First-principles data

We ran Boltzmann equation in the hybrid HSE06 on Y₂GaP [Cmcm] and found that its relative coherence contribution to the lattice thermal conductivity at 300 K (BTE, HSE06) is 1.00 % and its mean relative phonon linewidth at 300 K (HSE06) is 0.7 %.

When Ca₃VN₃ [Cmcm] is calculated with Boltzmann equation in the hybrid HSE06, the relative coherence contribution to the lattice thermal conductivity at 300 K (BTE, HSE06) is 5.58 %, the max-to-min anisotropy ratio of the phonon thermal conductivity at 300 K from HSE06 BTE calculations is 1.46, the κL along the lowest-κ direction at 300 K (HSE06, BTE) is 6.21 W m-1 K-1, the mean relative phonon linewidth at 300 K (BTE, HSE06) is 1.54 % and the average lattice thermal conductivity at 300 K (HSE06) is 7.66 W m-1 K-1.

When Mg3ZnO4 [Pmn21] is calculated with Boltzmann equation in the hybrid HSE06, the relative coherence contribution to the lattice thermal conductivity at 300 K (BTE, HSE06) is 1.13 %, the max-to-min anisotropy ratio of the phonon thermal conductivity at 300 K from HSE06 BTE calculations is 1.23, the κL along the lowest-κ direction at 300 K (HSE06, BTE) is 29.33 W m-1 K-1, the mean relative phonon linewidth at 300 K (BTE, HSE06) is 0.61 % and the average lattice thermal conductivity at 300 K (HSE06) is 32.2 W m-1 K-1.

When chalcopyrite zinc tin diphosphide is calculated with Boltzmann equation in the hybrid HSE06, the relative coherence contribution to the lattice thermal conductivity at 300 K (BTE, HSE06) is 0.53 %, the max-to-min anisotropy ratio of the phonon thermal conductivity at 300 K from HSE06 BTE calculations is 1.05, the κL along the lowest-κ direction at 300 K (HSE06, BTE) is 37.24 W m-1 K-1, the mean relative phonon linewidth at 300 K (BTE, HSE06) is 0.36 % and the average lattice thermal conductivity at 300 K (HSE06) is 37.8 W m-1 K-1. When ZnSnP2 (I-42d) is measured, the thermal conductivity is 4.2 W/(m K) (polycrystal, 300 K, flash thermal diffusivity).

When PbCuF₆ [P1̄] is calculated with Boltzmann equation in the hybrid HSE06, the relative coherence contribution to the lattice thermal conductivity at 300 K (BTE, HSE06) is 11.00 % and the mean relative phonon linewidth at 300 K (HSE06) is 5.1 %.

We ran Boltzmann equation in the hybrid HSE06 on PON [I212121] and found that its relative coherence contribution to the lattice thermal conductivity at 300 K (BTE, HSE06) is 0.41 %, its max-to-min anisotropy ratio of the phonon thermal conductivity at 300 K from HSE06 BTE calculations is 1.25, its κL along the lowest-κ direction at 300 K (HSE06, BTE) is 42.41 W m-1 K-1, its mean relative phonon linewidth at 300 K (BTE, HSE06) is 0.73 % and its average lattice thermal conductivity at 300 K (HSE06) is 48.4 W m-1 K-1.

We ran Boltzmann equation in the hybrid HSE06+D3 on Sn₃Te₄ [R3̄m] and found that its relative coherence contribution to the lattice thermal conductivity at 300 K (BTE, HSE06) is 4.68 % and its mean relative phonon linewidth at 300 K (BTE, HSE06) is 1.54 %.

We ran Boltzmann equation in the hybrid HSE06 on LaYV2O8 [I-4m2] and found that its relative coherence contribution to the lattice thermal conductivity at 300 K (BTE, HSE06) is 6.72 %, its max-to-min anisotropy ratio of the phonon thermal conductivity at 300 K from HSE06 BTE calculations is 1.41, its κL along the lowest-κ direction at 300 K (HSE06, BTE) is 4.82 W m-1 K-1, its mean relative phonon linewidth at 300 K (BTE, HSE06) is 2.45 % and its average lattice thermal conductivity at 300 K (HSE06) is 5.5 W m-1 K-1.

When BaTb₂O₄ [Pnma] is calculated with Boltzmann equation in the hybrid HSE06, the relative coherence contribution to the lattice thermal conductivity at 300 K (BTE, HSE06) is 8.31 %, the max-to-min anisotropy ratio of the phonon thermal conductivity at 300 K from HSE06 BTE calculations is 2.47, the κL along the lowest-κ direction at 300 K (HSE06, BTE) is 3.16 W m-1 K-1, the mean relative phonon linewidth at 300 K (BTE, HSE06) is 2.61 % and the average lattice thermal conductivity at 300 K (HSE06) is 4.9 W m-1 K-1.

When TlPrTe2 [R-3m] is calculated with Boltzmann equation in the hybrid HSE06, the relative coherence contribution to the lattice thermal conductivity at 300 K (BTE, HSE06) is 8.57 %, the max-to-min anisotropy ratio of the phonon thermal conductivity at 300 K from HSE06 BTE calculations is 1.44, the κL along the lowest-κ direction at 300 K (HSE06, BTE) is 0.64 W m-1 K-1, the mean relative phonon linewidth at 300 K (BTE, HSE06) is 4.38 % and the average lattice thermal conductivity at 300 K (HSE06) is 0.832 W m-1 K-1.

We ran Boltzmann equation in the hybrid HSE06 on monoclinic zinc diarsenide and found that its relative coherence contribution to the lattice thermal conductivity at 300 K (BTE, HSE06) is 1.79 %, its max-to-min anisotropy ratio of the phonon thermal conductivity at 300 K from HSE06 BTE calculations is 1.28, its κL along the lowest-κ direction at 300 K (HSE06, BTE) is 9.34 W m-1 K-1, its mean relative phonon linewidth at 300 K (BTE, HSE06) is 1.06 % and its average lattice thermal conductivity at 300 K (HSE06) is 10.3 W m-1 K-1.

We ran Boltzmann equation in the hybrid HSE06 on HgBeS2 [I-42d] and found that its relative coherence contribution to the lattice thermal conductivity at 300 K (BTE, HSE06) is 7.10 %, its max-to-min anisotropy ratio of the phonon thermal conductivity at 300 K from HSE06 BTE calculations is 1.20, its κL along the lowest-κ direction at 300 K (HSE06, BTE) is 2.32 W m-1 K-1, its mean relative phonon linewidth at 300 K (BTE, HSE06) is 2.66 % and its average lattice thermal conductivity at 300 K (HSE06) is 2.63 W m-1 K-1.

When Bi2FeGaO6 [P1] is calculated with Boltzmann equation in the hybrid HSE06, the relative coherence contribution to the lattice thermal conductivity at 300 K (BTE, HSE06) is 19.78 % and the mean relative phonon linewidth at 300 K (HSE06) is 5.2 %.

When CaLa₂CoO₆ [R3̄] is calculated with Boltzmann equation in the hybrid HSE06, the relative coherence contribution to the lattice thermal conductivity at 300 K (BTE, HSE06) is 17.28 % and the mean relative phonon linewidth at 300 K (BTE, HSE06) is 4.07 %.

We ran Boltzmann equation in the hybrid HSE06 on zinc metagermanate ilmenite and found that its relative coherence contribution to the lattice thermal conductivity at 300 K (BTE, HSE06) is 4.25 %, its max-to-min anisotropy ratio of the phonon thermal conductivity at 300 K from HSE06 BTE calculations is 1.60, its κL along the lowest-κ direction at 300 K (HSE06, BTE) is 6.37 W m-1 K-1, its mean relative phonon linewidth at 300 K (BTE, HSE06) is 1.85 %, its average lattice thermal conductivity at 300 K from the Boltzmann transport equation (HSE06) is 8.93 W m-1 K-1 and its orientation-averaged phonon thermal conductivity at 300 K for a crystallite size of 20 nm, calculated with the HSE06 hybrid functional is 3.8 W m-1 K-1.

We ran Boltzmann equation in the hybrid HSE06 on pyrochlore yttrium digermanate [Fd3̄m] and found that its relative coherence contribution to the lattice thermal conductivity at 300 K (BTE, HSE06) is 9.60 %, its max-to-min anisotropy ratio of the phonon thermal conductivity at 300 K from HSE06 BTE calculations is 1.00, its κL along the lowest-κ direction at 300 K (HSE06, BTE) is 6.39 W m-1 K-1, its mean relative phonon linewidth at 300 K (BTE, HSE06) is 2.46 %, its average lattice thermal conductivity at 300 K from the Boltzmann transport equation (HSE06) is 6.39 W m-1 K-1 and its orientation-averaged phonon thermal conductivity at 300 K for a crystallite size of 20 nm, calculated with the HSE06 hybrid functional is 2.8 W m-1 K-1.

We ran Boltzmann equation in the hybrid HSE06 on Sr₃Ga₃Ge₂TaO₁₄ [P321] and found that its relative coherence contribution to the lattice thermal conductivity at 300 K (BTE, HSE06) is 32.08 %, its lattice thermal conductivity anisotropy κ_max/κ_min at 300 K (HSE06) is 1.48, its κL along the lowest-κL direction (HSE06, 300 K) is 1.30 W m-1 K-1, its mean relative phonon linewidth at 300 K (HSE06) is 3.3 % and its average lattice thermal conductivity at 300 K from the Boltzmann transport equation (HSE06) is 1.51 W m-1 K-1.

When GaAlAsP [R3m] is calculated with Boltzmann equation in the hybrid HSE06, the relative coherence contribution to the lattice thermal conductivity at 300 K (BTE, HSE06) is 0.14 %, the max-to-min anisotropy ratio of the phonon thermal conductivity at 300 K from HSE06 BTE calculations is 1.13, the κL along the lowest-κ direction at 300 K (HSE06, BTE) is 46.96 W m-1 K-1, the mean relative phonon linewidth at 300 K (BTE, HSE06) is 0.46 %, the average lattice thermal conductivity at 300 K from the Boltzmann transport equation (HSE06) is 51.18 W m-1 K-1 and the orientation-averaged phonon thermal conductivity at 300 K for a crystallite size of 20 nm, calculated with the HSE06 hybrid functional is 6.84 W m-1 K-1.

We ran Boltzmann equation in the hybrid HSE06 on CaSc2O4 [Pnma] and found that its relative coherence contribution to the lattice thermal conductivity at 300 K (BTE, HSE06) is 10.29 %, its max-to-min anisotropy ratio of the phonon thermal conductivity at 300 K from HSE06 BTE calculations is 2.39, its κL along the lowest-κ direction at 300 K (HSE06, BTE) is 4.64 W m-1 K-1, its mean relative phonon linewidth at 300 K (HSE06) is 1.9 % and its average lattice thermal conductivity at 300 K (HSE06) is 6.8 W m-1 K-1.

We ran Boltzmann equation in the hybrid HSE06 on Y₂ScN₃ [P3̄m1] and found that its relative coherence contribution to the lattice thermal conductivity at 300 K (BTE, HSE06) is 3.81 %, its max-to-min anisotropy ratio of the phonon thermal conductivity at 300 K from HSE06 BTE calculations is 1.06, its κL along the lowest-κ direction at 300 K (HSE06, BTE) is 11.95 W m-1 K-1, its mean relative phonon linewidth at 300 K (BTE, HSE06) is 2.02 %, its average lattice thermal conductivity at 300 K from the Boltzmann transport equation (HSE06) is 12.47 W m-1 K-1 and its orientation-averaged phonon thermal conductivity at 300 K for a crystallite size of 50 nm, calculated with the HSE06 hybrid functional is 7.8 W m-1 K-1.

When stishovite (silicon(IV) oxide) [P4₂/mnm] is calculated with Boltzmann equation in the hybrid HSE06, the relative coherence contribution to the lattice thermal conductivity at 300 K (BTE, HSE06) is 0.46 %, the max-to-min anisotropy ratio of the phonon thermal conductivity at 300 K from HSE06 BTE calculations is 1.86, the κL along the lowest-κ direction at 300 K (HSE06, BTE) is 67.78 W m-1 K-1, the mean relative phonon linewidth at 300 K (BTE, HSE06) is 0.45 %, the average lattice thermal conductivity at 300 K from the Boltzmann transport equation (HSE06) is 87.10 W m-1 K-1 and the orientation-averaged phonon thermal conductivity at 300 K for a crystallite size of 20 nm, calculated with the HSE06 hybrid functional is 26.3 W m-1 K-1. In experiments on it, the thermal conductivity is 80 W/(m K) (single crystal, 295 K, time-domain thermoreflectance).

We ran Boltzmann equation in the hybrid HSE06 on calcium ferrite-type CaAl₂O₄ [Pnma] and found that its relative coherence contribution to the lattice thermal conductivity at 300 K (BTE, HSE06) is 5.86 %, its max-to-min anisotropy ratio of the phonon thermal conductivity at 300 K from HSE06 BTE calculations is 2.32, its κL along the lowest-κ direction at 300 K (HSE06, BTE) is 9.26 W m-1 K-1, its mean relative phonon linewidth at 300 K (BTE, HSE06) is 1.06 % and its average lattice thermal conductivity at 300 K (HSE06) is 13.6 W m-1 K-1.

When MgMnGe₂O₆ [C2/c] is calculated with Boltzmann equation in the hybrid HSE06, the relative coherence contribution to the lattice thermal conductivity at 300 K (BTE, HSE06) is 7.22 % and the mean relative phonon linewidth at 300 K (BTE, HSE06) is 1.75 %.

We ran Boltzmann equation in the hybrid HSE06 on NaLaSe₂ [R3̄m] and found that its relative coherence contribution to the lattice thermal conductivity at 300 K (BTE, HSE06) is 3.07 %, its max-to-min anisotropy ratio of the phonon thermal conductivity at 300 K from HSE06 BTE calculations is 3.05, its κL along the lowest-κ direction at 300 K (HSE06, BTE) is 1.15 W m-1 K-1, its mean relative phonon linewidth at 300 K (BTE, HSE06) is 2.80 % and its average lattice thermal conductivity at 300 K (HSE06) is 2.73 W m-1 K-1.